Computed values

With BEEF-vdW, we obtain for NbTa₅C₆ [P3̄m1] a near-Fermi-level density of states (DOS, window half-width ≈ 0.4 eV) of 0.301 states/eV per atom.
Calculations on GaAg₂AuLa₄ (101̄0) [R3̄m] (6.1 Å thin film) with SG4 yield a calculated band gap of 0.0 eV.
With PBEsol, we obtain for neutral antisite Pt on the Co sublattice in NiPtCo₂ [I4/mmm] (36-atom host supercell) a near-Fermi-level density of states (DOS, window half-width ≈ 0.4 eV) of 1.155 states/eV per atom, a near-E_F spin polarization of -59.58 %, a net spin magnetization integrated over the cell of 39.87 μB and a largest local spin magnetic moment μ_spin of 1.801 μB.
Calculations on Hf substituting for Nb in TiTa6Nb2 [P-3m1] (1 in 8) with PBEsol yield a substitution energy E_sub of 0.4 eV.
With HSE06, we obtain for SnIn₂SrO₆ (112̄0) [R3̄] (8.3 Å thin film) a calculated minimum vertical band gap of 3.305 eV.
Calculations on Ir2Ga [P2/m] with PBEsol yield a near-Fermi-level density of states (DOS, window half-width ≈ 0.4 eV) of 0.568 states/eV per atom.
Calculations on a slab cut parallel to the (001) plane of Pd₂Te (thickness ≈ 12 Å) with SCAN+rVV10 yield a calculated band gap of 0.0 eV.
With DD-PBE0, we obtain for a Zn substitutional on Ca in calcium monoaluminate [P2₁/m] (on 1 of 4 sublattice sites) a calculated largest eigenvalue gap in the neighborhood of the Fermi level of 7.147 eV and a calculated highest occupied to lowest unoccupied eigenvalue gap of 7.147 eV.
Calculations on ilmenite-type ZnTiO3 [R-3] with HSE06 yield an a-axis lattice constant of 5.067 Å, a lattice constant c of 13.91 Å, a calculated density of 5.192 g/cm^3, a mean nearest-neighbour distance of 1.897 Å and a minimum nearest-neighbour distance of 1.865 Å. Experimentally, it has a = 5.078, c = 13.924 Å (single crystal, single-crystal X-ray diffraction) and a density of 5.16 g/cm³.
Calculations on an As substitutional on Te (next to 3 Ta) in W₃TaSe₆Te₂ [P3m1] (on 1 of 6 sublattice sites) with r2SCAN+D3(BJ) yield a near-Fermi-level density of states (DOS, window half-width ≈ 0.4 eV) of 0.242 states/eV per atom.
With HSEsol, we obtain for CuZr₄Se₄S₄ (001) [F4̄3m] (5.2 Å thin film) (remark: doubtful) a work function of 4.1 eV.
With WC, we obtain for neutral antisite Hf on the Rh sublattice in RhTi₃Hf₂ [R3̄m] (24-atom cell, μ_i = μ_i(pure element)) (remark: doubtful: it includes the strain energy of another functional's geometry) an energy of formation of 3.5 eV.
With r2SCAN+rVV10, we obtain for a neutral vacancy on the O sublattice (next to 2 Fe and 2 Ti) in ferrous dititanate [Cmcm] (48-atom cell, μ_i = μ_i(pure element)) an energy of formation of 5.6 eV.
With HSE06, we obtain for the (101) surface of Ca5Ag4Zn [P4/mmm] (3.6 Å film) a near-Fermi-level density of states (DOS, window half-width ≈ 0.2 eV) of 0.512 states/eV per atom.
With r2SCAN+D3(BJ), we obtain for an atomically thin sheet of Sn₂CaO₃ [Pnma] (2L) an EA of 3.0 eV.
Calculations on a neutral vacancy on the Ru sublattice (8-fold site) in Ru₅WSi₄ [P4/mmm] (40-atom host supercell) with r²SCAN yield a mean radial shift ⟨Δr⟩ of the defect's first neighbours (negative if inward) of -0.030 Å and a maximum change in position of a host atom of 0.037 Å.